Calculated properties

Compound & Space group & System & measured & Theory & Remark & Highest zone-center phonon [cm⁻¹] \\
\hline
F$_{6}$MgRb$_{2}$Zn & Fm$\bar{3}$m, #225 & - & - & PET-MAD-S 1.6 (machine-learned potential) & without LO-TO splitting & 477 \\
Ta2RuAl & Immm & - & - & MACE-MPA-0 (machine-learned potential) & without LO-TO splitting & 258 \\
Co$_{2}$NbZn & Fm$\bar{3}$m, #225 & +1.2% biaxial strain parallel to (001) & - & PET-OMat-S (machine-learned potential) & without LO-TO splitting & 221 \\
NbO$_{4}$Sr$_{2}$ & I4/mmm, #139 & uniaxial [110] strain of +2% & - & vdW-DF-cx & without LO-TO splitting & 633 \\
LuAsO4 & I41/a & on the lattice of LuVO4 & unstrained LuAsO4 (I41/amd): highest zone-centre phonon = 905 cm⁻¹ (polarised Raman) & r2SCAN+D3(BJ)-ATM & without LO-TO splitting & 820 \\
Sr4Mg2BiAsSb2 & Pm & - & - & GGA-PBEsol & without LO-TO splitting & 274 \\
AsMg$_{2}$Ni$_{4}$P$_{3}$ & Amm2, #38 & [100]–[001] shear strain: +3.6% & - & MACE-MPA-0 (machine-learned potential) & without LO-TO splitting & 445 \\
BeLi$_{2}$Si & F$\bar{4}$3m, #216 & - & - & GGA-PBEsol & without LO-TO splitting & 482 \\
N$_{4}$Nb$_{2}$TaTi & P4mm, #99 & - & - & GGA-PBEsol & without LO-TO splitting & 622 \\
AlMoPtTi & Pmmm, #47 & - & - & SevenNet-0 (machine-learned potential) & without LO-TO splitting & 265 \\
Cd$_{2}$MgO$_{5}$Zn$_{2}$ & Imm2, #44 & - & - & GGA-PBEsol & without LO-TO splitting & 561 \\
alpha-zinc diphosphide & - & +3% biaxial strain parallel to (001) & - & GGA-PBEsol & without LO-TO splitting & 461 \\
CrB-type scandium monosilicide & - & - & - & CHGNet 0.3.0 (machine-learned potential) & without LO-TO splitting & 331 \\
Heusler Co$_{2}$FeGa & - & uniaxial [111] strain of +0.75% & - & r²SCAN & without LO-TO splitting & 268 \\
AsIn$_{4}$N$_{2}$P & Pm, #6 & [010]–[001] shear strain: +4.5% & - & HSE06 & without LO-TO splitting & 508 \\
As$_{3}$BiGa$_{4}$ & P$\bar{4}$3m, #215 & - & - & MACE-MPA-0 (machine-learned potential) & without LO-TO splitting & 227 \\